Computed values

LaVO4 (P21/c, No. 14) by HSE06 → a-axis lattice constant 6.711 Å, lattice constant b 7.282 Å, unit cell dimension c 8.393 Å, ∠(a, c) of the conventional cell 125.6 °; vs expt.: b = 7.281, c = 6.722 Å (monoclinic (monazite type), powder, P21/n setting, XRD reference data, on the paper's own axes)
pyrite PtN2 by HSE06 → a-axis lattice constant 4.783 Å; vs expt.: a = 4.804 Å (synchrotron X-ray diffraction)